How well do first-principles methods describe Sc2(SeO3)2(SeO4) (P21/c)?

Volume: calculated: r2SCANh 14.65 Å³/atom; r2SCAN 14.74 Å³/atom; r2SCAN+rVV10 14.42 Å³/atom | measured: 14.50 Å³/atom (298 K, diffraction)